Calculated properties

When Cu2ZnSnS2Se2 (space group Fmm2) is calculated with HSE06, the volume is 21.8 Å³/atom.
We ran r2SCAN+D3(BJ) on HgS (space group P63/mmc) and found that its volume is 21.3 Å³/atom. When HgS (F-43m) is measured, the volume is 25.05 Å³/atom (diffraction).
We ran WC on H₂KO₃PTe (space group Cm) and found that its volume is 16.5 Å³/atom.
We ran r2SCAN on B-type O₃Y₂ (at 20 GPa) and found that its volume is 12.3 Å³/atom. When O3Y2 (Ia-3) at ambient pressure is measured, the volume is 14.81 Å³/atom (diffraction).
We ran r2SCAN+SOC on AlC₂SiTi₄ (space group P6̄m2) and found that its volume is 13.4 Å³/atom.
When C₅FeSe₅ (space group C2/c) is calculated with LDA+U, the volume is 20.5 Å³/atom.
We ran rev-vdW-DF2 on InGa7Se5S3 (space group P3m1) (at 1.5 GPa) and found that its volume is 23.2 Å³/atom.
We ran SevenNet-l3i5+D3(BJ) (machine-learned potential) on alpha-N (space group Pa-3) (at 4 GPa) and found that its volume is 14.3 Å³/atom.